Li₂NbO₆Ta in C2, under uniaxial strain of +1% in the [001] direction by HSE06@PBE → calculated energy gap 5.80 eV
cinnabar HgTe by GW (G₀W₀@PBE) → calculated energy gap 0.69 eV [measured: HgTe (F-43m): band gap = 0 eV (a semimetal, at an unstated temperature)]
cubic perovskite CaNbO₃ in Pm3̄m by PW91 → calculated energy gap 0.00 eV
N₂NbTi in P4/mmm, in the unit cell of HfNbN₂ by DFT (r2SCAN) → calculated energy gap 0.00 eV